Computed values

Calculations on ordered K0.5Rb0.5AgO2 (Amm2, no. 38) (under 2.5 GPa) with CHGNet 0.3.0 (machine-learned potential) yield a volume of 18 A^3/atom.
With DFT-PBEsol, we obtain for K2CsF3 (P-3m1, no. 164) a B0 of 30 GPa.
Calculations on ordered TaAs0.4P0.6 (P-6m2, no. 187) with PET-OMat-S (machine-learned potential) yield a B0 of 186 GPa.
With r2SCAN-L, we obtain for B3AlN3As (Pm, no. 6) a ΔHf of -0.6 eV atom⁻¹.
Calculations on ZnAgCuSiTe4 (I-4, no. 82) with r2SCAN+D4+SOC (remark: doubtful: the gap is so narrow that the bands may be inverted) yield a mh* (harmonic average over directions) of 0.120 m_e.
Measurements on Be2MgN2 (P-3m1) find a volume of 7.70 Å³/atom (diffraction). With DFT-r2SCAN, we obtain for Be2MgN2 (P-3m1, no. 164) a volume of 8 A^3/atom.
As measured, Pb3O4 (P42/mbc) has a volume of 18.20 Å³/atom (293 K, diffraction). Calculations on Pb3O4 (Pbam, no. 55) with DFT (LDA) yield a volume of 16 A^3/atom.
With r2SCAN+D4, we obtain for ordered Al0.8Ga0.2N (Immm, no. 71) (-3.6% (001) biaxial strain, out-of-plane dimension fixed) a computed Eg (direct) of 4.216 eV.
With DFT (LDA), we obtain for Ba4PI2Br3 (Cm) (remark: doubtful: it includes the strain energy of another functional's geometry) a ΔHf of -2.0 eV atom⁻¹.
Calculations on ScSnTe (P4/nmm) (-1% biaxial strain in the (001) plane) with SevenNet-0 (machine-learned potential) yield a volume of 25 A^3/atom.
With DFT-PBEsol, we obtain for ordered In0.5Ga0.5BN2 (I-42m, no. 121) (+0.8% (110) biaxial strain) a volume of 9 A^3/atom.
Calculations on ZnKSH (R-3m, no. 166) with PET-MAD-S 1.6 (machine-learned potential) yield an elastic constant C44 of 26.73 GPa, a Poisson's ratio (Hill) of 0.241, a longitudinal sound speed in the polycrystalline material of 4.749 km s⁻¹, an isotropic aggregate VS of 2.773 km s⁻¹ and a Debye temperature from elastic constants of 340.3 K.
Calculations on ordered W0.5Mo0.5S1.5Te0.5 (P3m1, no. 156) with r2SCAN+D3(BJ) yield a volume of 20 A^3/atom.
With SCAN+rVV10, we obtain for La3Te2S (P-3m1, no. 164) (under 6 GPa) a computed band gap of 0.0 eV.
Calculations on Mo5Ta (P2/m, no. 10) (under uniaxial strain of +1% in the [100] direction) with EAM (force field) yield an energy relative to the unstrained structure of 1.472 meV atom⁻¹ and an axial stress under uniaxial loading (tensile positive) of 2.959 GPa.
With PBEsol+D3(BJ), we obtain for Ga2CdSe4 (P-42m, no. 111) a ΔHf of -0.5 eV atom⁻¹.